Formula & Symmetry & Case & Functional & Remark & Result & measured \\
\hline
HfTi4MoSi4 & P4/m & -2.4% uniaxial strain along [110] & r²SCAN & - & lattice parameter c 3.451 Å; calculated density 6.308 g/cc; avg. NN distance rNN 2.490 Å; shortest center-to-vertex distance in the Ti coordination polyhedron 2.542 Å; d_max from Ti to its first coordination shell 2.704 Å; mean transverse normal strain 0.799 % & - \\
ordered SnW0.5Mo0.5S4 & #156 & -1.5% uniaxial strain along [1-100] & rev-vdW-DF2 & doubtful: the cells may differ in a second way, such as a distortion that only some of them made, so their differences needn't come from the stated change & lattice parameter c 24.38 Å; calculated density 5.372 g/cc; avg. NN distance rNN 2.463 Å; mean transverse normal strain 0.449 % & - \\
P & #136 & - & r²SCAN+D3(BJ) & doubtful & lattice parameter c 5.926 Å & - \\
MgIrLi2 & P4/mmm & - & GGA-PBEsol & doubtful & lattice parameter c 4.142 Å & - \\
gold silver antimonide (Au5AgSb) & #123 & -1.5% biaxial strain in the (100) plane & r²SCAN & - & lattice parameter c 8.130 Å; calculated density 14.71 g/cc; avg. NN distance rNN 2.864 Å; shortest center-to-vertex distance in the Sb coordination polyhedron 2.841 Å; d_max from Sb to its first coordination shell 2.871 Å; strain component in the direction normal to (100) 2.395 % & - \\
A-Gd2O3 & - & +1% biaxial strain in the (10-10) plane & GGA-PBEsol & - & lattice parameter c 5.893 Å; calculated density 8.605 g/cc; avg. NN distance rNN 2.291 Å; shortest center-to-vertex distance in the O coordination polyhedron 2.229 Å; d_max from O to its first coordination shell 2.617 Å; strain component in the direction normal to (10-10) -1.150 % & unstrained Gd2O3 (phase not stated): density 7.41 g/cm³ (theoretical density) \\
nickel iron selenide (NiFe2Se4) & #12 & -2.25% biaxial strain in the (001) plane & r²SCAN & doubtful & lattice parameter c 6.266 Å; calculated density 6.720 g/cc; avg. NN distance rNN 2.444 Å; shortest center-to-vertex distance in the Fe coordination polyhedron 2.420 Å; d_max from Fe to its first coordination shell 3.027 Å & - \\
gallium telluride (Ga2Te5) & #87 & +3% uniaxial strain along [100] & HSE & - & lattice parameter c 6.888 Å; calculated density 5.493 g/cc; avg. NN distance rNN 2.699 Å; shortest center-to-vertex distance in the Te coordination polyhedron 2.646 Å; d_max from Te to its first coordination shell 3.030 Å & unstrained Ga2Te5 (I4/m): a = 7.913, c = 6.848 Å (X-ray diffraction); unstrained Ga2Te5 (tetragonal, I4/m): density 5.85 g/cm³ \\
C4H3F2N & #61 & at 2 GPa & r²SCAN+D3(BJ) & doubtful & lattice parameter c 12.53 Å; shortest center-to-vertex distance in the F coordination polyhedron 1.339 Å; d_max from F to its first coordination shell 1.345 Å; volumetric strain -9.990 % & C4H3F2N (Pbca): a = 5.551, b = 11.017, c = 13.597 Å (120 K, diffraction, on the paper's own axes) \\
vanadium gallium carbide (V6Ga2C) & #139 & - & r²SCAN & - & lattice parameter c 6.943 Å; calculated density 6.610 g/cc; avg. NN distance rNN 2.156 Å; shortest center-to-vertex distance in the C coordination polyhedron 1.971 Å; d_max from C to its first coordination shell 2.036 Å & - \\
potassium thallium chloride (KTlCl4) & #88 & +4.5% biaxial strain in the (100) plane & HSE & - & lattice parameter c 16.41 Å; calculated density 3.151 g/cc; avg. NN distance rNN 2.584 Å; shortest center-to-vertex distance in the Cl coordination polyhedron 2.445 Å; d_max from Cl to its first coordination shell 2.449 Å; strain component in the direction normal to (100) -3.954 % & unstrained KTlCl4 (I41/a): a = 6.892, c = 15.327 Å (diffraction) \\
copper gallium titanium oxide (CuGaTi2O6) & #146 & -3.6% biaxial strain in the (10-10) plane & GGA-PBEsol & - & lattice parameter c 13.18 Å; calculated density 5.568 g/cc; avg. NN distance rNN 1.885 Å; shortest center-to-vertex distance in the Ti coordination polyhedron 1.854 Å; d_max from Ti to its first coordination shell 2.131 Å; strain component in the direction normal to (10-10) 3.666 % & - \\
Pb2Zn2SeTe3 & P3m1 & - & r²SCAN+rVV10 & doubtful: two programs disagree under rev-vdW-DF2 & lattice parameter c 18.63 Å & - \\
PtN2O2 & #166 & -1.2% uniaxial strain along [1-100] & r²SCAN+D3(BJ) & doubtful: two programs disagree under rev-vdW-DF2 & lattice parameter c 23.66 Å & - \\
lithium cobalt nitride (Li4CoN2) & #71 & - & r²SCAN & doubtful: two programs disagree under PBEsol & lattice parameter c 9.973 Å; mean bond length between the Co site and its 2 nearest neighbours 1.770 Å & - \\
MgPd5Al4 intermetallic & #123 & -3% biaxial strain in the (100) plane & r²SCAN & - & lattice parameter c 15.10 Å; calculated density 7.722 g/cc; avg. NN distance rNN 2.623 Å; shortest center-to-vertex distance in the Mg coordination polyhedron 2.753 Å; d_max from Mg to its first coordination shell 3.190 Å; strain component in the direction normal to (100) 4.312 % & - \\
Co4Rh5Zn & P4/mmm & +2% uniaxial strain along [100] & GGA-PBEsol & - & lattice parameter c 17.51 Å; calculated density 10.92 g/cc; avg. NN distance rNN 2.546 Å; shortest center-to-vertex distance in the Co coordination polyhedron 2.520 Å; d_max from Co to its first coordination shell 2.686 Å; mean transverse normal strain -0.510 % & - \\
La2YO2 & I4/mmm & +1.2% uniaxial strain along [100] & r²SCAN & - & lattice parameter c 17.89 Å; calculated density 4.467 g/cc; avg. NN distance rNN 2.698 Å; shortest center-to-vertex distance in the Y coordination polyhedron 4.041 Å; d_max from Y to its first coordination shell 4.349 Å; mean transverse normal strain -0.296 % & - \\
Ta2GaC MAX phase & P63/mmc & +0.75% uniaxial strain along [1-100] & r²SCAN & - & lattice parameter c 13.53 Å; calculated density 12.93 g/cc; avg. NN distance rNN 2.335 Å; shortest center-to-vertex distance in the C coordination polyhedron 2.179 Å; d_max from C to its first coordination shell 2.185 Å; mean transverse normal strain -0.203 % & unstrained Ta2GaC (P63/mmc): c = 13.57 Å (X-ray diffraction), density 13.05 g/cm³ (theoretical density from lattice parameters) \\
brannerite-type ZnV2O6 & C2/m & - & r²SCAN & doubtful & lattice parameter c 6.573 Å; shortest center-to-vertex distance in the O coordination polyhedron 1.671 Å & a = 9.245, b = 3.528, c = 6.573 Å (powder XRD, on the paper's own axes) \\
ordered In0.4Ga0.6As0.8Sb0.2 & #119 & +1% uniaxial strain along [100] & r²SCAN & - & lattice parameter c 29.65 Å; calculated density 5.433 g/cc; avg. NN distance rNN 2.550 Å; shortest center-to-vertex distance in the Ga coordination polyhedron 2.492 Å; d_max from Ga to its first coordination shell 2.509 Å; mean transverse normal strain -0.241 % & - \\
NaH6PO6 & #19 & at 5 GPa & r²SCAN & doubtful: two programs disagree under PBEsol & lattice parameter c 11.22 Å & NaH6PO6 (P212121): a = 6.606, b = 7.275, c = 11.384 Å (diffraction, on the paper's own axes) \\
ZrTa2C3 & I4/mmm & +2.4% uniaxial strain along [100] & r²SCAN & - & lattice parameter c 13.55 Å; calculated density 11.42 g/cc; avg. NN distance rNN 2.233 Å; shortest center-to-vertex distance in the Ta coordination polyhedron 2.212 Å; d_max from Ta to its first coordination shell 2.292 Å; mean transverse normal strain -0.553 % & - \\
ZnTe & P6422 & -3% biaxial strain in the (10-10) plane & HSE & - & lattice parameter c 9.434 Å; calculated density 6.374 g/cc; avg. NN distance rNN 2.652 Å; shortest center-to-vertex distance in the Zn coordination polyhedron 2.640 Å; d_max from Zn to its first coordination shell 2.681 Å; strain component in the direction normal to (10-10) 2.343 % & unstrained ZnTe (cubic, F-43m): density 5.636 g/cm³ (single crystal, 298 K) \\